PBEsol run on orthorhombic titanium manganese tin oxide (TiMnSn₂O₈) (No. 71) finished: magnetic moment = 0.25 μ_B/atom
r²SCAN+SOC run on tetragonal Ti-Al-Co compound TiAlCo₂ (No. 123) finished: magnetic moment = 0.25 μ_B/atom; vs measured: TiAlCo2 (L2_1, Fm-3m): saturation moment per atom = 0.175 μB
HISS run on rhombohedral titanium bromide (TiBr₃) (No. 148) finished: magnetic moment = 0.25 μ_B/atom
PBEsol run on L12-ordered Ni₃Co finished: magnetic moment = 0.91 μ_B/atom; vs measured: Ni3Co (alloy, Fm-3m): saturation moment per atom = 0.9625 μB (magnetic induction)
LDA run on BaIrF6 (R-3m), -1.5% biaxial strain in the (11-20) plane finished: magnetic moment = 0.12 μ_B/atom
rMS-RPBEl run on L12 Fe₃Ga, +3% [001]/[110] shear strain finished: magnetic moment = 1.78 μ_B/atom
HSE06 run on tetragonal Co-Cu compound CoCu₅ (No. 123), uniaxial [001] strain of +2.25% finished: magnetic moment = 0.37 μ_B/atom
r2SCAN run on Ni4N (Pm-3m), +1.2% biaxial strain in the (001) plane (remark: doubtful: the cells may be in different spin or electronic states, so their differences needn't come from the stated change) finished: magnetic moment = 0.39 μ_B/atom
optPBE-vdW run on cubic Cr-Mn-Ni compound CrMn₂Ni (No. 225) (remark: doubtful) finished: magnetic moment = 1.06 μ_B/atom
r²SCAN+SOC run on tetragonal lithium gallium vanadium oxide (Li₂GaVO₄) (No. 82) finished: magnetic moment = 0.25 μ_B/atom
PBEsol run on CsCl-type NiMn, uniaxial [110] strain of -1.6% finished: magnetic moment = 2.15 μ_B/atom
revTPSS run on trigonal zirconium vanadium bromide (ZrVBr₆) (No. 162) finished: magnetic moment = 0.00 μ_B/atom
HSE06 run on ZrNbVN3 (P6322) finished: magnetic moment = 0.15 μ_B/atom
LDA run on monoclinic molybdenum lead oxide (MoPbO₂) (No. 12) finished: magnetic moment = 0.00 μ_B/atom
HSE06 run on NiRe2O8 (P-3m1), +1% biaxial strain in the (0001) plane finished: magnetic moment = 0.18 μ_B/atom
PBEsol run on cubic cerium gallium nitride (Ce₃GaN) (No. 221) finished: magnetic moment = 0.36 μ_B/atom
HSE06 run on SrCo2In2 (I4/mmm), on the lattice of SrIr2In2 finished: magnetic moment = 0.65 μ_B/atom
LDA+U run on triclinic CuC₂N₂S₂ (No. 2) finished: magnetic moment = 0.00 μ_B/atom
r2SCAN run on cubic Co-Al compound Co₇Al (No. 225), uniaxial [001] strain of -0.75% finished: magnetic moment = 1.46 μ_B/atom
PBEsol+SOC run on rhombohedral calcium chromium fluoride (CaCrF₆) (No. 166) finished: magnetic moment = 0.25 μ_B/atom
HSE06 run on CsCl-type CoSi (No. 221), -2.25% biaxial (001) strain at constant perpendicular cell length finished: magnetic moment = 0.48 μ_B/atom
PBEsol+U run on cubic manganese titanium fluoride (MnTiF₆) (No. 225), uniaxial [111] strain of +2% finished: magnetic moment = 0.62 μ_B/atom
LDA run on Co3Al (Fm-3m) finished: magnetic moment = 0.88 μ_B/atom
LDA run on hexagonal CeHI₂ (No. 194) finished: magnetic moment = 0.25 μ_B/atom